First-principles data

| Crystal | Symmetry | System | Functional | Remark | Result | lab value |
|---|---|---|---|---|---|---|
| ordered Al0.8Ga0.2N | R-3m | - | DFT-HSE06 | - | theoretical band gap E_g 4.8 eV | - |
| Fe3NiCo2 | Cmmm | - | EAM (force field) | doubtful: it relaxed to a cell whose proportions differ from the given one's by over 8% | Voigt–Reuss–Hill shear modulus 59.11 GPa; polycrystalline Young's modulus (Hill) 158.6 GPa; VRH Poisson's ratio 0.342; polycrystalline P-wave velocity 5.434 km s⁻¹; speed of sound (shear waves, polycrystal) 2.663 km s⁻¹; θ_D^el 395.3 K | - |
| MgHg3S2Te2 | Amm2 | - | SCAN+rVV10 | - | formation enthalpy -0.4 eV per atom | - |
| CsHF2 | R-3m | - | r2SCAN+rVV10+SOC | - | formation enthalpy -2.4 eV per atom | CsHF2 (I4/mcm): formation enthalpy = -923.9 kJ/mol (298.15 K, evaluated thermochemical table) |
| Al2Ga2N3As | Cm | - | DFT-r2SCAN | - | volume 13 Å3/atom | - |
| ZrTiIr6 | P4/mmm | - | DFT-r2SCAN | - | volume 15 Å3/atom | - |
| CsAg2Cl3 | Immm | - | SCAN | - | theoretical direct gap E_g,dir 2.608 eV | - |
| K2InBiIBr5 | P1 | - | DFT-PBEsol | - | theoretical direct gap E_g,dir 1.333 eV | - |
| Ni2CuTi | I4/mmm | - | DFT-PBEsol | - | phonon-limited in-plane resistivity ρ_ab at 300 K 13.03 μΩ cm; phonon-limited resistivity along the c axis at 300 K 7.747 μΩ cm; total EPC strength λ 0.160; electronic mean free path ℓ at 300 K 11.81 nm | - |
| CaHgF4 | P4/mmm | - | DFT-PBEsol | - | formation enthalpy -2.7 eV per atom | - |
| CaTlSbBr6 | P312 | - | DFT-r2SCAN | - | ε_∞ (isotropic average) 3.889; n_avg (long-wavelength limit, mean over directions) 1.972 | - |
| VGeO4 | I-4 | uniaxial [001] strain of -1% | DFT-HSE06 | - | highest spin moment of any atom 0.798 Bohr magnetons | - |
| tetragonal SrTiO3 | - | shear strain of +2.4% between the [110] and [001] directions | DFT-r2SCAN | - | theoretical band gap E_g 2.3 eV | unstrained SrTiO3 (I4/mcm): band gap = 3.2 eV (single crystal, 4.2 K, spectroscopic ellipsometry) |
| TiSn3Te4S4 | P2/m | - | rVV10 | - | average DOS within approximately ±0.4 eV of the Fermi level 0.436 states/eV per atom; max. Γ phonon freq. (computed cell) 275.6 cm-1 | - |
| HfNbSi2CGe3 | Cm | - | DFT-PBEsol | - | volume 17 Å3/atom | - |
| Nb2O5 | C2/m | +3% uniaxial strain along [001] | DFT-PBEsol | - | strain energy per atom 0.463 meV/atom; axial stress under uniaxial loading (tensile positive) 0.283 GPa | - |